compound & symmetry & case & method & remark & result & lab value \\
\hline
YPt$_2$B$_2$C (yttrium platinum borocarbide) & I4/mmm & - & DFT-r2SCAN & - & mass density 11.05 g/cm3; signed distance to the hull of all other phases (positive above) 62 meV atom⁻¹; atomization energy per atom 6.61 eV/atom; N(E$_F$) 0.37 per eV per atom & - \\
Pt-Au-Ga compound Pt$_2$AuGa & P4/mmm & - & DFT-r2SCAN & - & volume 15 Å3/atom & - \\
rutile chromium dioxide & - & - & r²SCAN+U & - & mass density 4.90 g/cm3; signed distance to the hull of all other phases (positive above) -38 meV atom⁻¹; N(E$_F$) 0.14 per eV per atom & density 4.8 g/cm³ (powder) \\
Pd-Tl compound Pd$_3$Tl & Pm-3m & - & DFT-r2SCAN & - & volume 17 Å3/atom & Pd3Tl (I4/mmm): volume 16.11 Å³/atom (diffraction) \\
Cs-Li-Ir-Ga compound Cs$_2$LiIr$_3$Ga$_4$ & I4/mmm & - & DFT-PBE & - & magnetic moment per atom 0.0 μ_B/atom & - \\
MgTc$_3$Co$_3$P$_4$ (magnesium technetium cobalt phosphide) & P-6m2 & (20-21) surface plane & PET-MAD & - & E$_{TS}$ for N$_2$ dissociation (relaxed and evaluated with an ML potential) 0.47 eV; E$_{ads}$(N$_2$, molecular) (MLIP energies and geometries) -1.21 eV; E$_{ads}$(dissociated N$_2$, adjacent fragments, MLIP//MLIP) -1.55 eV & - \\
Si with 20% Ge, doped with 10^19.15 cm⁻³ Ga, grown at 700 °C & - & - & HSE with exchange set by host (25% Si, 33% Ge) & an upper limit & log₁₀(compensating charge density/cm⁻³) 12 & - \\
Cd3PCl3 & P-3m1 & - & r²SCAN+rVV10 & - & volume 26 Å3/atom & volume 25.71 Å³/atom (diffraction) \\